{"compound": "Ruddlesden-Popper strontium orthotitanate", "system": "[110], [001] shear strain component = +3.6%", "measured": "unstrained Sr2TiO4 (tetragonal Ruddlesden-Popper n=1, I4/mmm): static permittivity = 39.41 (ceramic, Hakki-Coleman dielectric resonator)", "method": "DFT-PBEsol", "ε(0)": 63.5}